DFT results

When RhNi$_{3}$ (Pmmn, no. 59) is calculated with r²SCAN, the energy of formation is 0.02 eV per atom.

We ran rSCAN on Sr$_{2}$Si (distrontium silicide) (Pnma, no. 62) (remark: doubtful: it includes the strain energy of another functional's geometry) and found that its energy of formation is -0.45 eV per atom. In experiments on Sr2Si (Pnma), the formation enthalpy is -119.1 kJ/mol, or -0.4115 eV/atom (powder, 298 K, Knudsen effusion mass spectrometry and weight loss).

We ran r²SCAN on ScZrNi$_{4}$Al$_{2}$ (P-6m2, no. 187) and found that its energy of formation is -0.62 eV per atom.

When Mg$_{4}$NiPtS$_{8}$ (C2/m, no. 12) is calculated with r²SCAN, the energy of formation is -0.97 eV per atom.

We ran LDA on LiTaIrAl (F-43m) (remark: doubtful: it includes the strain energy of another functional's geometry) and found that its energy of formation is -0.69 eV per atom.

We ran MACE-MPA-0 (machine-learned potential) on CsPrCdSe$_{3}$ (Cmcm, no. 63) and found that its energy of formation is -1.38 eV per atom.

When CsRbCd$_{2}$P$_{2}$ (P-3m1, no. 164) is calculated with r²SCAN, the energy of formation is -0.46 eV per atom.

We ran vdW-DF-cx on Pd$_{2}$AuSn$_{4}$ (R-3m, no. 166) (remark: doubtful: it includes the strain energy of another functional's geometry) and found that its energy of formation is -0.41 eV per atom.

When TaV2Fe3 (P4/mmm) is calculated with GGA-PBEsol, the energy of formation is -0.20 eV per atom.

We ran MACE-MPA-0 (machine-learned potential) on KInS$_{2}$ (Pna2$_{1}$, no. 33) and found that its energy of formation is -0.93 eV per atom.

When Ti$_{3}$CuAl$_{2}$ (P2/m, no. 10) is calculated with r²SCAN, the energy of formation is -0.32 eV per atom.

We ran HSE on TaVO$_{5}$ (Pnma, no. 62) (remark: doubtful: it includes the strain energy of another functional's geometry) and found that its energy of formation is -2.76 eV per atom.